trigonal Mo2SeTe7W2 (#156), point defect In_Mo (site 2 of 2), site fraction 1/6 / rev-vdW-DF2 / cell parameter a: 3.533 Å / unit-cell edge length c: 28.04 Å / average distance from the dopant site to its 6 nearest neighbors: 2.957 Å / volume change per atom: 2.018 %
tetragonal Co2FeMn (#123) / GGA-PBEsol / cell parameter a: 3.993 Å / unit-cell edge length c: 2.814 Å / density: 8.464 g/cc / mean nearest-neighbour (NN) spacing: 2.442 Å / mean separation ⟨d⟩ between iron and its 8 closest neighbors: 2.442 Å / mean separation ⟨d⟩ between cobalt and its 8 closest neighbors: 2.442 Å
CdI2-type PtSe2, point defect Cl_Se, doped at 1 in 18, biaxially strained by -1.5% in the (0001) plane / PBE+D3(BJ) / cell parameter a: 3.715 Å / unit-cell edge length c: 4.966 Å / average distance from the dopant site to its 3 nearest neighbors: 2.583 Å / volume change per atom: 0.660 %
ferroelectric LiO3Ta (#161) / GGA-PBEsol / cell parameter a: 5.140 Å / unit-cell edge length c: 13.77 Å / density: 7.460 g/cc / mean nearest-neighbour (NN) spacing: 1.940 Å / closest atom–atom distance: 1.915 Å [measured: a = 5.152, c = 13.778 Å (stoichiometric composition), density 7450 kg/m³ (single crystal, trigonal 3m)]
orthorhombic CGe3Si2 (#44) / DFT-LDA / cell parameter a: 3.647 Å / b-axis length: 10.91 Å / unit-cell edge length c: 5.159 Å
PtSSe3Sn, free-standing 2D crystal / r²SCAN / cell parameter a: 3.729 Å / b-axis length: 6.437 Å / mean nearest-neighbour (NN) spacing: 2.499 Å / vertical height h between the lowest and highest atoms: 3.051 Å / mean separation ⟨d⟩ between platinum and its 6 closest neighbors: 2.490 Å / mean separation ⟨d⟩ between tin and its 6 closest neighbors: 2.671 Å
ZnSiN2 (R3m), O substituting for N (next to 1 Si), 1 in 14 / GGA-PBE / cell parameter a: 3.097 Å / unit-cell edge length c: 15.70 Å / average distance from the dopant site to its nearest neighbor: 1.651 Å / volume change per atom: 0.778 %
orthorhombic O3PbTi (#35), with +1% equibiaxial strain applied parallel to (110) / GGA-PBE / cell parameter a: 5.415 Å / b-axis length: 5.481 Å / unit-cell edge length c: 4.802 Å
B1 AlN / GGA-PBEsol / cell parameter a: 4.048 Å / density: 4.103 g/cc / mean nearest-neighbour (NN) spacing: 2.024 Å / mean separation ⟨d⟩ between aluminum and its 6 closest neighbors: 2.024 Å [measured: a = 4.045 Å (powder); AlN (hexagonal, P63mc): density 3.2 g/cm³]
spinel MgO4Rh2, point defect Au_Mg, site fraction 1/8 / GGA-PBE / cell parameter a: 8.663 Å / average distance from the dopant site to its 4 nearest neighbors: 2.225 Å / volume change per atom: 1.339 %
NbSe2, free-standing 2D crystal / GGA-PBEsol / cell parameter a: 3.417 Å / vertical height h between the lowest and highest atoms: 3.345 Å
tetragonal La3Si2 (#127), point defect Al_Si, site fraction 1/12 / GGA-PBEsol / cell parameter a: 7.838 Å / unit-cell edge length c: 4.390 Å / average distance from the dopant site to its nearest neighbor: 2.508 Å / volume change per atom: 0.766 %